Within DFT (PBEsol), ScInN2 (space group R-3m) is found to have a theoretical band gap of 1.82 eV.

A15 V3As (space group Pm-3n) (+0.5% biaxial strain in the (110) plane) was studied in DFT (PBE), where its energy relative to the unstrained cell equals 0.670 meV/atom and its mean in-plane stress, positive in tension equals 1.701 GPa.

cubic K3TeF (space group Pm-3m, No. 221) (+1.2% biaxial strain parallel to (001)) was studied in DFT (PBEsol), where its mean electron mass equals 0.27 m_e.

Within DFT (PBEsol), trigonal Sn3Se2Te (space group P-3m1, No. 164) (+1.5% biaxial strain parallel to (0001)) (remark: without LO-TO splitting) is found to have a top optical phonon of 149 cm-1.

orthorhombic palladium nickel antimonide Pd3Ni2Sb2 (space group Ibam, No. 72) was studied in DFT (PBE), where its lattice constant a equals 6.699 Å, its lattice constant b equals 11.96 Å and its lattice constant c equals 5.564 Å.

Within vdW-DF-cx, Cs5Cl3Br2 (space group Cmmm) (+1% uniaxial strain along [010]) is found to have an energy relative to the unstrained cell of 0.315 meV/atom and a uniaxial stress, positive in tension of 0.283 GPa.

trigonal ordered W0.5Mo0.5S0.75Se1.25 (space group P3m1, No. 156) was studied in vdW-DF-cx, where its theoretical band gap equals 0.59 eV.

Within PET-OMat-S (machine-learned potential), rhombohedral yttrium scandium nitride Y2Sc3N5 (space group R-3m, No. 166) (-4.5% biaxial strain parallel to (0001)) is found to have a volume of 11.9 Å³/atom.

Within PET-OMat-S (machine-learned potential), rhombohedral Ti-W-Ni-Al compound TiWNi3Al3 (space group R3m, No. 160) is found to have a volume of 13.5 Å³/atom.

A sheet of tungsten telluride WTe2 (ε_biax = -1.5% in plane) was studied in PBE+SOC, where its hole mass (harmonic mean over directions) equals 0.329 m_e, its energy relative to the unstrained cell equals 5.515 meV/atom and its mean in-plane stress, positive in tension equals -1.620 N/m.

trigonal ordered PbS0.5Se0.5 (space group P3m1, No. 156) was studied in PET-OMAD-S (machine-learned potential), where its elastic constant C11 equals 45.71 GPa, its elastic constant C12 equals 55.68 GPa, its elastic constant C13 equals 6.98 GPa, its elastic constant C33 equals 78.02 GPa and its elastic constant C44 equals 12.67 GPa.

cubic lanthanum ruthenium aluminum oxide La2RuAlO6 (space group Fm-3m, No. 225) was studied in WC (remark: doubtful: it includes the strain energy of another functional's geometry), where its energy of formation equals -2.80 eV/atom.

Within GLLB-SC, trigonal GaBP2 (space group P3m1, No. 156) is found to have a mean electron mass of 0.32 m_e.

Within DFT (PBEsol), hexagonal zirconium tungsten carbide ZrWC2 (space group P-6m2, No. 187) (-1% biaxial strain parallel to (0001)) is found to have a strain normal to the (0001) plane of 0.357 %.

Within PET-OMAD-S (machine-learned potential), tetragonal GeSb2Se4 (space group I-4m2, No. 119) (pressure: 1.5 GPa) is found to have a volume of 24.6 Å³/atom.

cubic CsGeI3 (space group Pm-3m, No. 221) was studied in DFT (PBEsol) (remark: doubtful: the gap is so narrow that the bands may be inverted), where its mean electron mass equals 0.06 m_e.

tetragonal Ir-Cu-Al compound IrCuAl4 (space group P4/mmm, No. 123) was studied in WC, where its density of states within about 0.2 eV of the Fermi level equals 0.408 states/eV per atom.

Within DFT (PBEsol), hexagonal ordered Ge1.5Si1.5N4 (space group P-6, No. 174) (biaxially strained by +2% in the (0001) plane, cell otherwise fixed) is found to have a theoretical smallest direct gap of 2.490 eV.

C49-TiSi2 was studied in vdW-DF, where its volume equals 15.1 Å³/atom. As measured, TiSi2 (Fddd) has a volume of 14.14 Å³/atom (diffraction).

Within PBE+D3(BJ), orthorhombic Mg3SSe2 (space group Imm2, No. 44) is found to have a mean electron mass of 0.22 m_e.

monoclinic SnSc2SiO7 (space group Cm, No. 8) was studied in DFT (PBE), where its theoretical smallest direct gap equals 3.926 eV.

trigonal Al2GaB3N6 (space group P3m1, No. 156) was studied in GW (G₀W₀@PBE), where its theoretical smallest direct gap equals 5.281 eV.

Within r2SCAN meta-GGA, orthorhombic TiHfZrSr3O9 (space group Amm2, No. 38) (-1.5% biaxial strain parallel to (100)) is found to have a lattice constant a of 4.100 Å, a lattice constant b of 5.647 Å, a lattice constant c of 16.99 Å, a density of 6.117 g/cm³, a mean distance to the nearest neighbour of 2.123 Å and a shortest distance from Ti to its first shell of neighbours of 1.913 Å.

monoclinic Ru-Co-Ni compound RuCoNi2 (space group Cc, No. 9) (uniaxial strain ∥ [100]: -2.4%) was studied in DFT (PBE), where its longest distance from Co to its first shell of neighbours equals 2.615 Å and its mean transverse strain equals 0.642 %.

tetragonal rutile SnO2 was studied in DFT (PBE), where its mean electron mass equals 0.19 m_e. When it is measured, the electron mass is 0.3 m_e (density-of-states).

Within r2SCAN meta-GGA, rhombohedral ordered CdSe0.5Te0.5 (space group R3m, No. 160) is found to have a volume of 32.0 Å³/atom.

Within DFT-LDA, marcasite-type FeSe2 (space group Pnnm) (+3% uniaxial strain along [001]) (remark: doubtful; without LO-TO splitting) is found to have a top optical phonon of 326 cm-1.

Na6ZnSn2 (space group C2/m) (+1.2% biaxial strain in the (010) plane) was studied in DFT (PBEsol), where its lattice constant a equals 10.11 Å, its lattice constant b equals 5.408 Å, its lattice constant c equals 9.350 Å, its density equals 2.894 g/cm³, its mean distance to the nearest neighbour equals 2.985 Å and its shortest distance from Zn to its first shell of neighbours equals 2.570 Å. In experiments on Na6ZnSn2 (C2/m), a = 10.077, b = 5.473, c = 9.316 Å (single crystal, 293 K, single-crystal X-ray diffraction, on the paper's own axes).

rhombohedral cadmium chloride CdCl2 (space group R-3m, No. 166) was studied in optB88-vdW, where its shear modulus (Hill average) equals 10.91 GPa, its Young's modulus (Hill average) equals 28.46 GPa, its elastic constant C11 equals 53.45 GPa, its elastic constant C12 equals 21.28 GPa and its elastic constant C13 equals 14.55 GPa.

rhombohedral CrBr3 was studied in DFT-LDA, where its largest spin moment on one atom equals 3.270 μB. Experimentally, CrBr3 (R-3) has an ordered moment of 2.83 μB (rhombohedral BiI3 type, for Cr, polarized neutron diffraction).

Within TASK, hexagonal ordered W0.5Mo0.5Se2 (space group P-6m2, No. 187) (-0.8% biaxial strain parallel to (0001)) is found to have a theoretical band gap of 1.12 eV. In experiments on W0.5Mo0.5Se2 (monolayer, P63/mmc), the optical gap is 1.63 eV (monolayer, 12 K, photoluminescence).

Within RPBE, Sr3NbTi2O9 (space group P4/mmm) (remark: doubtful) is found to have a density of states within about 0.4 eV of the Fermi level of 0.186 states/eV per atom.